Simulation summary

ScIn2AlN4 (I4/mmm) by PBEsol → cell volume per atom 11.3 Å³ per atom
tetra-auricupride (AuCu), -1.5% biaxial strain in the (100) plane by r²SCAN → cell volume per atom 14.4 Å³ per atom [experimental value: unstrained AuCu (P4/mmm): volume 14.39 Å³/atom (diffraction)]
double perovskite Ba2ZnUO6 by r²SCAN → cell volume per atom 14.8 Å³ per atom
Zr6Ge2N (P-31m), -1% biaxial strain in the (11-20) plane by r²SCAN → cell volume per atom 20.3 Å³ per atom
Cs2Rb2AgAuP2 (C2) by r²SCAN → cell volume per atom 33.3 Å³ per atom
Pb2Mg2SSe3 (P4mm), +1.5% biaxial strain in the (110) plane by LDA → cell volume per atom 24.1 Å³ per atom
Fe3CoMnNi (P4mm), +1.6% biaxial strain in the (001) plane by PET-OMat-S (machine-learned potential) → cell volume per atom 11.4 Å³ per atom
Ta9Cu (Cmmm) by r²SCAN → cell volume per atom 17.5 Å³ per atom
Ti3FeS6 (R-3) by MACE-MPA-0 (machine-learned potential) → cell volume per atom 16.6 Å³ per atom
Ga3Al4P6As (R3m), +2.4% biaxial strain in the (0001) plane by MACE-MPA-0 (machine-learned potential) → cell volume per atom 21.9 Å³ per atom
V2Rh (I4/mmm) by r²SCAN → cell volume per atom 13.4 Å³ per atom
Ba2SeTe (P4/nmm) by HSE06 → cell volume per atom 46.4 Å³ per atom